At the HSE level, the (10-10) surface plane of Cs₂PbCl₆ (caesium hexachloroplumbate(IV)) in P-3m1 (12.6 Å film) shows a CBM depth below vacuum of 4.48 eV.
According to OFR2, Ag2 Cu5 Ni1 in Cm has a calculated band gap E_g of 0.00 eV.
At the GGA-PBEsol level, an In_Mo center in C5 Mo1 Si3 Ti1 in P3m1 (1 in 4) (remark: doubtful: the average over energy may be far from the value at the Fermi level itself, and can even change the other way) shows a DOS within ~0.4 eV of E_F of 0.266 states/eV per atom.
At the HSE level, the (100) surface plane of GaSb (gallium(III) antimonide) in I-4m2 (5.5 Å film) (remark: doubtful) shows a DOS within ~0.2 eV of E_F of 0.277 states/eV per atom.
According to GGA-PBEsol, the (11-20) surface of Hf2ZrTiN4 in P3m1 (7.7 Å film) has an E_vac − E_F of 3.87 eV.
At the SevenNet-0 (machine-learned potential) level, Ir1 O3 Sr2 in Immm shows a cell volume per atom of 15.6 A^3/atom.
According to DFT-LDA, an In_Mn center in a sheet of Cl3 H1 Mn1 (1 in 6) (remark: not the ground state; doubtful: it includes the strain energy of another functional's geometry) has a ΔE_sub of 0.75 eV.
According to GGA-PBEsol, a (010) film of Y2IrGe (about 8 Å thick (on the ordered crystal's own axes)) has a lattice parameter along the a axis of 5.735 Å, a b-axis length of 7.908 Å, a ⟨d_NN⟩ of 2.657 Å and an out-of-plane distance between the outermost atoms of 6.349 Å.
At the r2SCAN+D3(BJ)-ATM level, a neutral Hᵢ center in Cl6 In1 Li2 Rb1 in R-3 (30-atom cell) shows a calculated width of the largest electronic gap close to E_F of 2.544 eV and a calculated energy separation between the highest filled and lowest empty states of 0.945 eV.
At the r²SCAN level, Cd substituting for Y in A-type Y2O3 in P-3m1 (1 in 18) shows a total magnetic moment per cell of 1 μ_B and a maximum local spin moment of 0.140 μ_B.
According to GGA-PBEsol, Ni1 Pd4 in I4/mmm has an incompressibility of 205 GPa.
According to r2SCAN+SOC, In2 Ir1 Rh1 in P4/mmm has a DOS within ~0.4 eV of E_F of 0.411 states/eV per atom.
According to GGA-PBEsol, a neutral Srᵢ center in La1 N4 Nb1 Sr2 in Pmn2₁ (32-atom cell) (remark: doubtful) has a total magnetic moment per cell of 0.214 μ_B and a maximum local spin moment of 0.010 μ_B.
At the r²SCAN level, a Pd1 Ru5 Zr6(001) slab in Immm (20.7 Å film) shows a ⟨d_NN⟩ of 2.770 Å, a slab thickness d between the centres of the outermost atoms of 18.69 Å and a shortest interatomic contact of 2.627 Å.
According to GGA-PBEsol, the (110) surface plane of SrCO₃ (strontium carbonate) in Ama2 (5.4 Å film) has an ionization energy of 5.82 eV.
At the MACE-MPA-0 (machine-learned potential) level, arsenopyrite-type FeSbS shows a cell volume per atom of 16.6 A^3/atom. In the lab, it shows a volume of 16.59 Å³/atom (diffraction).
According to HSE, a Sb_Sn center (next to 4 Si) in Ge2 Si4 Sn1 in Cm (1 in 6) has a calculated width of the largest electronic gap close to E_F of 0.507 eV and a calculated energy separation between the highest filled and lowest empty states of 0.000 eV.
At the TM level, an Al1 Ga1 S4 Sr1(101) slab in P4/nbm (9.2 Å film) (remark: doubtful: it includes the strain energy of another functional's geometry) shows a specific surface energy of 0.79 J m⁻².
At the r2SCAN+D4 level, a neutral H interstitial in CaOBr in C2/m (24-atom cell) shows a calculated width of the largest electronic gap close to E_F of 3.508 eV and a calculated energy separation between the highest filled and lowest empty states of 0.000 eV.
At the TASK level, a Hf1 Po1(10-10) slab in P6₃/mmc (9.6 Å film) shows a DOS within ~0.2 eV of E_F of 0.546 states/eV per atom.
According to GGA-PBEsol, Ge1 Ni2 Pd4 Si7 in Cm (remark: doubtful: the cells may differ in a second way, such as a distortion that only some of them made, so their differences needn't come from the stated change) has an energy relative to the composition-weighted average of Pd₂NiGe₄ and Pd₂NiSi₄ in their R-3m forms of 1.078 meV/atom.
At the PET-OMat-S (machine-learned potential) level, a Cd2 Hg2 Mg1 S5(100) slab in I-4m2 (4.1 Å film) shows a specific surface energy of 0.24 J m⁻².
At the HISS+SOC level, a Bi1 In3 S6(010) slab in P2₁/m (3.9 Å film) (remark: doubtful: it includes the strain energy of another functional's geometry) shows a specific surface energy of 0.23 J m⁻².
According to HSE, hexagonal barium dibromide has a calculated smallest direct gap of 5.013 eV.
At the DFT-LDA level, a Hg_B center in B1 K2 Li1 O3 in C2 (1 in 4) shows a total magnetic moment per cell of 1 μ_B and a maximum local spin moment of 0.415 μ_B.
According to GGA-PBEsol, Ba3Se2Po in P-3m1 has a θ_D from elastic constants of 185.7 K.
At the r2SCAN+rVV10 level, Mn substituting for Ta in wolframite-type ScTaO4 in P2/c (1 in 8) shows a total magnetic moment per cell of 2 μ_B and a maximum local spin moment of 2.030 μ_B.
According to HISS, Cr3 Nb4 in P6/mmm has a cell volume per atom of 15.1 A^3/atom.
At the HSE level, the (110) surface of Hf4NiGe4 in C2/m (6.9 Å film) shows an E_vac − E_F of 4.49 eV.
According to DFT-LDA, a freestanding sheet of Sc1 Se2 in P-1 (3 layers) (remark: doubtful) has a m_e* of 0.75 mₑ.
According to r2SCAN+SOC, a neutral Mg_Ga center in Ga2 Mg3 Pd1 Y3 in P31m (27-atom cell, from the pure elements) (remark: doubtful: it includes the strain energy of another functional's geometry) has a formation enthalpy of 2.00 eV.
According to r²SCAN, a neutral Cuᵢ center in Ba1 Ge1 O6 Os1 in P312 (27-atom cell) (remark: doubtful: differences from other cells or methods may come from unequal k-meshes, smearings or other settings) has a maximum local spin moment of 0.850 μ_B.